| Compound | Space group | Functional | Compression modulus [GPa] | experiment |
|---|---|---|---|---|
| tetragonal LaAuTi2O6 | P4/mmm | DFT (PBE) | 185 | - |
| tetragonal K5Sr2As3 | I4/mmm | MACE-MPA-0 (machine-learned potential) | 18 | - |
| trigonal NbS2 | P-3m1 | GFN1-xTB (tight binding) | 80 | NbS2 (3-layer polytype, R3m): bulk modulus = 57 GPa (powder X-ray diffraction in a diamond anvil cell to 14 GPa) |
| monoclinic Ta2W3VC6 | Cm | PET-OMat-S (machine-learned potential) | 329 | - |
| trigonal ZrTiS2Se2 | P3m1 | PBE+D3(BJ) | 39 | - |
| rhombohedral Li2TiMoO6 | R3 | PET-OMAD-S (machine-learned potential) | 108 | - |
| rock-salt AlAs | - | PET-MAD-S 1.6 (machine-learned potential) | 87 | AlAs (zincblende, F-43m): bulk modulus = 77 GPa |
| cubic HfO2 | Fm-3m | DFT (LDA) | 290 | HfO2 (PbCl2 type, Pnma): bulk modulus = 340 GPa |
| tetragonal In3P2As | I-4m2 | DFT (LDA) | 67 | - |
| rhombohedral HgZn2O3 | R3 | SevenNet-0+D3(BJ) (machine-learned potential) | 109 | - |
| cubic VO2 | Fm-3m | DFT (LDA) | 305 | VO2 (monoclinic M1, P21/c): bulk modulus = 194 GPa (single crystal, 300 K, single-crystal XRD equation of state) |
| tetragonal NaLi2CuO2 | I4mm | MACE-MPA-0 (machine-learned potential) | 60 | - |